Calculated properties

Crystal  Space group  Functional  Result  observed
Co₅Ni₄Ir  P1  r2SCAN  nearest neighbours (Ni–Ni) 2.44 Å; nearest neighbours (Co–Co) 2.45 Å; nearest neighbours (Co–Ni) 2.46 Å; nearest neighbours (Co–Ir) 2.50 Å  -
InNbF₆  Fm-3m  r2SCAN+SOC  valence spin splitting 0.00 meV; valence spin splitting coefficient α 0.00 eV Å; conduction split off energy 0.13 eV; conduction spin splitting 0.00 meV; conduction spin splitting coefficient α 0.00 eV Å  -
FeInF6  R-3  r2SCAN+U  elastic constant (C15) -5.9 GPa  -
cubic potassium hexabromotellurate  -  r2SCAN+rVV10  energy above hull 23 meV/atom; cohesive energy 2.60 eV/atom; density 3.80 g/cm³; formation energy with spin-orbit coupling -1.124 eV/atom  -
FeNb₄Te₄  Pbam  r2SCAN+rVV10  states at the Fermi level per eV per atom of its element (Fe 3d) 0.63; states at the Fermi level per eV per atom of its element (Nb 4d) 0.69; states at the Fermi level per eV per atom of its element (Te 5s) 0.006; states at the Fermi level per eV per atom of its element (Te 5p) 0.12  -
KAgZnS2  Cmme  r2SCAN+rVV10 shifted to the HSE06 gap  refractive index at 589 nm (along a) 2.37; refractive index at 589 nm (along b) 2.23; refractive index at 589 nm (along c) 2.35  -
Ba₂SrAs₄  Fdd2  r2SCAN+rVV10  quadrupole coupling size (Sr) 42.4 MHz; highest NQR line (Sr) 6.91 MHz  -
NaCuAsO4  P21/c  r2SCAN  electron density of states mass 9.9 m_e; effective density of conduction states at 300 K 7.8e+20 per cm³; distance to the next conduction band of its spin 0.00 eV; hole mass 38 m_e; hole density of states mass 20 m_e; effective density of valence states at 300 K 2.3e+21 per cm³  -
Sc₃Pd₄Al  I4/mmm  r2SCAN  reflectance (450 nm) 28 %; reflectance (550 nm) 35 %; reflectance (633 nm) 60 %; reflectance (650 nm) 65 %  -
Zr2NbGe6  C222  r2SCAN  states at the Fermi level 0.29 per eV per atom  -
Ba3YPtRuO9  C2/m  r2SCAN  magnetic moment 0.00 μB per atom  -
ordered Ba₀.₇₅Sr₀.₂₅Ag  Pmm2  r2SCAN  volume 35.3 Å³ per atom  -
TlMn(SO4)2  P-1  r2SCAN+U  electron effective mass 16.00 electron masses  -
Ca₃Zn₂Sn₇  P2/m  r2SCAN  formation energy -0.31 eV per atom  -
Ce6PaO12  R-3  r2SCAN+U  plasma frequency 0.20 eV; rms Fermi velocity 0.13 ×10⁵ m/s; resistivity times mean free path 182 ×10⁻¹⁶ Ω m²; lowest plasma frequency 0.18 eV; highest plasma frequency 0.23 eV; resistivity times mean free path along best axis 148 ×10⁻¹⁶ Ω m²  -
Ga3AlO6  R-3  r2SCAN  bulk modulus 240 GPa  -
Cs₂Cd₂Te₂S  C2/m  r2SCAN+SOC  r2SCAN gap with the coupling 1.93 eV  -
Rb₄Ce₃CrS₈  R-3m  r2SCAN+rVV10  nearest neighbours (Cr–S) 2.61 Å; nearest neighbours (Ce–S) 2.82 Å; nearest neighbours (Rb–S) 3.27 Å  -
G-phase Zr₆Ni₁₆Ge₇  -  r2SCAN  volume 13.3 Å³ per atom  -
AuZn₂  Pnma  r2SCAN  formation energy -0.20 eV per atom  -
Li₂MnZrS₄  P2/m  r2SCAN shifted to the HSE06 gap  calculated onset above band gap 0.98 eV; onset of direct absorption at 10 per μm 2.35 eV; direct absorption at 589 nm 4.2 per μm; efficiency of an ideal solar cell 0.5 μm thick by direct absorption 12.1 %  -
YHf₂Zn₆  P6/mmm  r2SCAN  reflectance (450 nm) 41 %; reflectance (550 nm) 48 %; reflectance (633 nm) 53 %; reflectance (650 nm) 55 %  -
EuSn₃I₈  R-3m  r2SCAN+rVV10 shifted to the HSE06 gap  calculated onset above band gap 0.47 eV; onset of direct absorption at 10 per μm 4.45 eV; direct absorption at 589 nm 0.00 per μm; efficiency of an ideal solar cell 0.5 μm thick by direct absorption 8.2 %  -
PdAsSe  P2₁/c  r2SCAN  volume 19.9 Å³ per atom  PdAsSe (P213): volume = 18.87 Å³/atom (diffraction)
Cu₂RhSn  P4/mmm  r2SCAN  mean Bader basin volume (Cu) 12.1 Å³; mean Bader basin volume (Rh) 16.9 Å³; mean Bader basin volume (Sn) 15.9 Å³  -
TaNb₆Ir  Cmmm  r2SCAN  mean Bader basin volume (Ta) 18.1 Å³; mean Bader basin volume (Nb) 16.2 Å³; mean Bader basin volume (Ir) 23.3 Å³  -
Ca₂Ag₄Ga₃Sn  P-4m2  r2SCAN  colour CIELAB (L*) 87; colour CIELAB (a*) -4; colour CIELAB (b*) 15; colour CIELAB (C*) 16  -
ordered YTe₀.₂Se₀.₈  C2/m  r2SCAN+rVV10  permittivity at 633 nm (ε1) -4.8; permittivity at 633 nm (ε2) 3.2  -
Ti₂O₃F  Pnnm  r2SCAN+U  mean Bader basin volume (Ti) 7.2 Å³; mean Bader basin volume (O) 12.3 Å³; mean Bader basin volume (F) 12.1 Å³  -
YCuC  C2/m  r2SCAN  width of hyperbolic range 0.00 eV; mean interband ε2 from 800 to 2500 nm 24  -
Ba₂AgIn₄Ga₃  P-4m2  r2SCAN  formation energy -0.46 eV per atom  -
Sc₅In₂Si₂  Cmce  r2SCAN  mean Bader charge (Sc) 1.43 e; mean Bader charge (In) -1.52 e; mean Bader charge (Si) -2.05 e  -